{"compound": "CsAlAs2Se5", "space_group": "P1", "system": "(1-20) surface", "method": "r2SCAN", "surface energy σ [J m⁻²]": 0.24}
{"compound": "orthorhombic Ir5MnRe4", "space_group": "Pmma", "method": "r2SCAN", "magnetic moment [μ_B/atom]": 0.00}
{"compound": "orthorhombic AuBa3O4", "space_group": "Pmma", "method": "r2SCAN+rVV10", "atomic volume [Å3/atom]": 18.9}
{"compound": "melilite-type Be2Y2SiO7", "method": "an estimate of Ce³⁺'s light (PBEsol ΔSCF and a learned potential's force constants)", "Ce(III) luminescence Stokes shift (est.) [eV]": 0.14, "estimated spectral width of each of the two luminescence bands of trivalent cerium at 300 K [meV]": 166}
{"compound": "hexagonal HfCaN2", "space_group": "P6_3mc", "method": "r2SCAN", "calculated band gap [eV]": 1.14}
{"compound": "HoNi6Pt24Pb", "space_group": "Pm-3m", "method": "r2SCAN", "remark": "4f moments left out", "largest local moment [μB]": 1.27, "saturation magnetization [T]": 0.08, "magnitude of the spin polarisation of the Fermi-level density of states [%]": 1, "FM stabilisation energy against the most favourable competing order [meV per magnetic atom]": -13.7}
{"compound": "rhombohedral V3Mn2CoO8", "space_group": "R-3m", "method": "r2SCAN", "remark": "the magnetic order is undecided", "magnetic moment [μ_B/atom]": 0.00}
{"compound": "orthorhombic Bi2NiTb5(011)", "space_group": "Pnma", "method": "r2SCAN", "E_vac − EF [eV]": 3.34}
{"compound": "KNi2AlO6", "space_group": "Cmcm", "method": "r2SCAN+U", "atomic volume [Å3/atom]": 12.9}
{"compound": "orthorhombic La3AsN", "space_group": "Cmcm", "method": "r2SCAN", "bulk modulus K [GPa]": 71}
{"compound": "triclinic Sn16NbSc2Lu5", "space_group": "P-1", "method": "r2SCAN", "bulk modulus K [GPa]": 70}
{"compound": "rhombohedral IrRe3Y2(01-12)", "space_group": "R-3m", "method": "r2SCAN", "E_vac − EF [eV]": 3.82}
{"compound": "rhombohedral WTi6Sc2N9", "space_group": "R3m", "method": "r2SCAN", "E_form [eV per atom]": -1.79}
{"compound": "Lu2HfSnS6", "space_group": "Pmc21", "method": "HSE06", "calculated band gap [eV]": 1.03}
{"compound": "triclinic W2BiSe3SBr2Cl(001)", "space_group": "P-1", "method": "r2SCAN", "surface energy σ [J m⁻²]": 0.02}
{"compound": "cubic Mg3GeS4", "space_group": "Pm-3m", "method": "r2SCAN+rVV10", "D_calc [g/cm³]": 3.16, "E_compound − E_competing phases [meV per atom]": 63, "cohesive energy per atom [eV per atom]": 4.03, "electronic density of states at the Fermi level N(EF) [per eV per atom]": 0.00}
{"compound": "tetragonal Pt5Ni21Ta5Te10", "space_group": "I4", "method": "r2SCAN", "E_form [eV per atom]": -0.26}
{"compound": "orthorhombic RhMg2B6(231)", "space_group": "Pbam", "method": "r2SCAN", "surface energy σ [J m⁻²]": 2.01}
{"compound": "cubic SnNiLi", "space_group": "F-43m", "method": "r2SCAN", "D_calc [g/cm³]": 5.94, "E_compound − E_competing phases [meV per atom]": 186, "cohesive energy per atom [eV per atom]": 3.29, "electronic density of states at the Fermi level N(EF) [per eV per atom]": 0.54}
{"compound": "rhombohedral NiGeB2O6", "space_group": "R-3", "method": "r2SCAN+U", "bulk modulus K [GPa]": 193}
{"compound": "orthorhombic Ga2PtSc(021)", "space_group": "Cmcm", "method": "r2SCAN", "E_vac − EF [eV]": 3.92}
{"compound": "trigonal SbSiAs4Te3(0001)", "space_group": "P-3", "method": "r2SCAN", "surface energy σ [J m⁻²]": 0.03}
{"compound": "orthorhombic Ag2SiTe3", "space_group": "Cmc2_1", "method": "HSE06", "calculated direct band gap [eV]": 1.36, "calculated E_gap with SO coupling [eV]": 1.14, "D_calc [g/cm³]": 5.66, "E_compound − E_competing phases [meV per atom]": 1}
{"compound": "triclinic Nb8Ag5O24", "space_group": "P1", "method": "r2SCAN", "shear modulus of elasticity [GPa]": 62, "modulus of elasticity in tension [GPa]": 162}